Simulation summary

Formula & Space group & System & Method & Remark & Volume [Å³ per atom] & lab value \\
\hline
indium gallium aluminum antimonide (In$_3$Ga$_2$AlSb$_6$) & Cm & - & MACE-MPA-0 (machine-learned potential) & - & 32.8 & - \\
Sc-Hf-Nb compound ScHf$_2$Nb & Pmm2 & - & PBE & - & 21.6 & - \\
wurtzite BAs & - & -1.2% biaxial strain in the (0001) plane & GFN1-xTB (tight binding) & - & 12.8 & unstrained BAs (F-43m): volume 13.63 Å³/atom (diffraction) \\
GeSi$_3$O$_8$ & Cmmm & -0.8% biaxial strain in the (001) plane & LDA & - & 8.0 & - \\
SiGe$_3$ & P$\bar{4}$m2 & - & WC & - & 22.2 & - \\
MnRuP2 & P21/m & -1.5% biaxial strain in the (100) plane & rev-vdW-DF2 & - & 12.1 & - \\
Cd4SSeTe2 & P3m1 & -1.5% biaxial strain in the (0001) plane & MACE-MPA-0 (machine-learned potential) & - & 31.9 & - \\
Bi2S2Se & P-3m1 & - & PET-OMat-S+D3(BJ) (machine-learned potential) & - & 32.9 & - \\
indium silver oxide (InAgO) & P4/mmm & - & MACE-MPA-0 (machine-learned potential) & - & 17.3 & - \\
Sr2ZrTiO6 & P4/mmm & - & SevenNet-l3i5 (machine-learned potential) & - & 13.5 & - \\
LiBSe2 & Cm & at 15 GPa & PBE & - & 14.9 & - \\
Pb$_2$OTe & P$\bar{4}$m2 & - & LDA & - & 24.7 & - \\
TaMo3S8 & P-6m2 & -1.5% biaxial strain in the (0001) plane & PBE+D3(BJ) & - & 17.2 & - \\
LaSb2FeO6 & R3 & - & PET-OMat-S (machine-learned potential) & doubtful: it relaxed to a cell whose proportions differ from the given one's by over 8% & 17.6 & - \\
hafnium zirconium nitride (Hf$_3$Zr$_2$N$_5$) & R$\bar{3}$m & - & MACE-MPA-0 (machine-learned potential) & - & 11.9 & - \\
InAlN2 & Pmn21 & - & PBE & - & 13.1 & - \\
ruthenium cobalt iridium silicide (RuCoIrSi$_6$) & I4mm & - & PBE & - & 14.5 & - \\
TaVN2 & Imm2 & - & PET-OMAD-S (machine-learned potential) & - & 9.6 & - \\
SnGeO3 & C2/m & +1.5% biaxial strain in the (001) plane & r2SCAN+D3(BJ) & - & 13.8 & - \\
cadmium zinc oxide (CdZnO$_2$) & R3m & - & r2SCAN+rVV10 & - & 13.9 & - \\
Co-Cu compound CoCu & C2/m & R-3m order & PET-OMat-S (machine-learned potential) & - & 11.3 & - \\
zirconium titanium nitride (ZrTiN$_2$) & P4/mmm & +1% biaxial strain in the (110) plane & PBE & - & 11.2 & - \\
titanium vanadium molybdenum nitride (TiVMoN$_3$) & P3m1 & at 4 GPa & PBEsol & - & 9.1 & - \\
Sr2HfSnO6 & I4/m & - & PBEsol & - & 13.4 & - \\